formula, space group, case, theory, remark, result, observed
HfNbO4, R-3m, -, MACE-MPA-0 (machine-learned potential), -, lowest q = 0 optical phonon frequency ν_opt (minus sign if imaginary) 93.97 cm-1, -
HfTi2Mo3N6, P3m1, -1.6% (0001) biaxial strain, r²SCAN, -, electronic density of states near the Fermi level (within about 0.4 eV) 0.368 states/eV per atom; elastic strain energy 9.665 meV/atom; average of the two in-plane principal stresses (tension taken as positive) -9.567 GPa, -
Ni2TaSi, P4mm, -, PET-OMat-S (machine-learned potential), -, formation enthalpy -0.30 eV atom⁻¹, -
Hf2CTe2, I4/mmm, -, LDA, doubtful, electronic density of states near the Fermi level (within about 0.2 eV) 0.255 states/eV per atom, -
MgZnGe2O6, R3, in the MgZnSn2O6 lattice, PBEsol, -, electron effective mass m* 0.22 mₑ, -
HfTa2N3, P-3m1, -, MACE-MPA-0 (machine-learned potential), -, lowest q = 0 optical phonon frequency ν_opt (minus sign if imaginary) 53.12 cm-1, -
PbSrTiSnO6, P4/mmm, -, PBE, -, volume per atom 13.4 Å^3/atom, -
Pt6AgZn, P4/mmm, +1% uniaxial strain along [100], PBE, -, electronic density of states near the Fermi level (within about 0.2 eV) 0.777 states/eV per atom, -
hafnium disulfide (HfS2), P63mc, -, PBE+D3(BJ), -, static relative permittivity 30.1, "HfS2 (P-3m1): static permittivity 23.1 (in the basal plane, infrared reflectivity)"
Pb5CdTe6, C2/m, -, GFN1-xTB (tight binding), -, polycrystalline shear modulus in the Voigt-Reuss-Hill approximation 34.67 GPa; Young's modulus E in the Hill approximation 90.28 GPa; Voigt-Reuss-Hill Poisson ratio ν_VRH 0.302; polycrystalline longitudinal sound velocity 3.724 km s⁻¹; S-wave velocity of the polycrystalline material 1.984 km s⁻¹; Debye temperature (elastic) 212.2 K, -
NiAg, Cmmm, -, LDA, doubtful, electronic density of states near the Fermi level (within about 0.2 eV) 1.005 states/eV per atom; spin polarisation of the electronic states near the Fermi level -20.90 %, -
Tl2CoGaF7, Imma, -, r²SCAN, -, maximum spin magnetic moment on a single atom 2.780 μ_B, -
HfTiTaN3, P-3m1, P-3m1 order with 33% unlike pairs, r²SCAN, -, electronic density of states near the Fermi level (within about 0.4 eV) 0.383 states/eV per atom; ΔE vs. P3m1 order 0.439 meV/atom, -
SbBN2, P-6m2, -, rev-vdW-DF2, -, volume per atom 14.8 Å^3/atom, -
InGaS3, P63/mmc, -, HSE06+D3(BJ), -, computed lowest direct band-gap energy E_dir 0.686 eV, InGaS3 (P61): band gap 2.73 eV (imaging spectroscopic ellipsometry)
SrSnS3, P63mc, -, PBE, without LO-TO splitting, highest-frequency Γ mode without LO–TO splitting 341 cm-1, -